Computed values

Formula; Symmetry; System; Theory; Remark; Result; experimental value
β-Li₃Sb; -; +2.4% (111) biaxial strain; B3LYP; -; theoretical minimum direct band gap 3.052 eV; Li3Sb (Fm-3m): smallest direct gap 3.1 eV (film, optical)
ReSSe; P6₃mc; under 3 GPa; PBE+D3(BJ); -; average volume per atom 17 Å³/atom; -
Al₂NAs; P3m1; -; PET-OMAD-S (machine-learned potential); -; average volume per atom 16 Å³/atom; -
Ba₂ScTaO₆; Pmm2; ε_[100] = -3%, uniaxial; rSCAN; doubtful; electron band mass 0.90 m₀; -
SnSi5C6; P31m; -; DFT-PBE; -; static ε_r 11; -
InCuS; Cmme; -; DFT-PBE; -; average volume per atom 29 Å³/atom; -
Sr₂HfRuO₆; P4/mbm; +2% (001) biaxial strain; PET-MAD-S 1.6 (machine-learned potential); -; average volume per atom 13 Å³/atom; -
Mg₂SiO₄; P-3m1; ε_[0001] = -1%, uniaxial; DFT-PBEsol; -; "direction-averaged hole mass m_h (harmonic mean) 3.242 m₀; elastic strain energy 1.004 meV atom⁻¹; σ (uniaxial, tension positive) -3.075 GPa"; -
MgZnO₂; P3m1; -; DFT-HSE06; doubtful: it includes the strain energy of another functional's geometry; energy per atom referenced to the Pmc21 atomic arrangement 2.012 meV atom⁻¹; -
Ga₆Se₇; P2₁/m; +1% (001) biaxial strain; DFT-PBEsol; -; "maximum first-shell bond length around selenium 2.777 angstrom; ε_zz (z normal to the (001) plane) -1.008 %"; -
tetragonal PbTiO3; P4mm; -3.6% biaxial strain in the (110) plane, other dimensions held; vdW-DF-cx; -; theoretical minimum direct band gap 2.746 eV; -
CuHgS2; P-6m2; -; PBE+D3(BJ); -; formation enthalpy 0.0 eV/atom; -
NiAgIn; P3m1; -; SevenNet-l3i5 (machine-learned potential); -; average volume per atom 17 Å³/atom; -
Al2PSb; R3m; -; DFT-PBEsol; -; average volume per atom 25 Å³/atom; -
Pb₂ZnSTe₂; P3m1; -; DFT-PBE; -; direction-averaged hole mass m_h (harmonic mean) 0.521 m₀; -
HfSSe; P2₁/m; ε_[001] = -1.6%, uniaxial; DFT-HSE06; -; theoretical band gap E_g 1.1 eV; -
AlBi₂FeO₆; R3; under 20 GPa; CHGNet 0.3.0 (machine-learned potential); -; average volume per atom 11 Å³/atom; -
half-Heusler LuNiBi; F-43m; at the lattice parameters of MgNiBi; DFT-PBE; doubtful: the gap is so narrow that the bands may be crossed or inverted; theoretical band gap E_g 0.1 eV; -
W₂S₃Te; P3m1; -; GW (G₀W₀@PBE); -; theoretical band gap E_g 1.0 eV; -
W₂V₂S₅Te₃; Cm; -2.4% (100) biaxial strain; r2SCAN+D3(BJ); -; "maximum first-shell bond length around tellurium 2.724 angstrom; ε_zz (z normal to the (100) plane) 1.557 %"; -
CdZnO2; R3m; -; PET-OMat-S (machine-learned potential); -; lowest zone-center optical phonon frequency (negative if imaginary) 66.04 1/cm; -
W₂TiVSe₈; Cmm2; -; LAK; -; DOS within ~0.4 eV of E_F 0.553 states/eV per atom; -
TiMoN₂; P-6; uniaxial strain ∥ [1-100]: -1.5%, transverse dimensions constant; rev-vdW-DF2; -; DOS within ~0.4 eV of E_F 0.180 states/eV per atom; -
ScPb₂BiO₆; Amm2; -; TPSS; -; average volume per atom 15 Å³/atom; -